* zircon ScVO₄, uniaxially strained by -3.6% along [001]: r²SCAN average volume per atom 11.6 Å³ per atom; vs observed: unstrained ScVO4 (I41/amd): volume = 11.72 Å³/atom (diffraction)
* BaGeBr₆ in Fm3̄m: HSE06 average volume per atom 45.4 Å³ per atom
* ZrNiGe in P4/nmm: optPBE-vdW average volume per atom 16.2 Å³ per atom
* CsSrCO₃F in P6̄m2, biaxially strained by -2% in the (112̄0) plane: PBEsol average volume per atom 16.8 Å³ per atom
* LaSnTe₃ in P3̄1m: r2SCAN+D3(BJ) average volume per atom 38.6 Å³ per atom
* CaRuPtSi2 in I-4m2: TM average volume per atom 16.6 Å³ per atom
* 4BS (Pb₅SO₈): r²SCAN average volume per atom 18.0 Å³ per atom; vs observed: volume = 17.52 Å³/atom (diffraction)
* PbCdSe₂ in P3m1, pressure: 6 GPa: HSE06 average volume per atom 29.7 Å³ per atom
* CdAl₂O₄ in Imma: HSE06 average volume per atom 10.5 Å³ per atom
* Sr₄As₂ClBr in P1̄, pressure: 6 GPa: HSE06 average volume per atom 27.8 Å³ per atom
* LiCu₂F₄ in Fd3̄m: SevenNet-l3i5 (machine-learned potential) average volume per atom 11.8 Å³ per atom
* TeAs2 in P-3m1, +1.5% uniaxial strain along [1-100]: r2SCAN+D3(BJ) average volume per atom 24.8 Å³ per atom
* FeCo₅Au₂N₂ in I4/mmm: PBEsol average volume per atom 10.8 Å³ per atom
* Ni₂CoAuSe₈ in C2/m: PBEsol (remark: doubtful: it relaxed to a cell whose proportions differ from the given one's by over 8%) average volume per atom 18.0 Å³ per atom
* Pt₇Al in Fm3̄m: MS0 average volume per atom 14.5 Å³ per atom
* ordered Zr₀.₅Ti₀.₅O₂ in I4₁md, pressure: 12 GPa: PET-OMAD-S+D3(BJ) (machine-learned potential) average volume per atom 10.8 Å³ per atom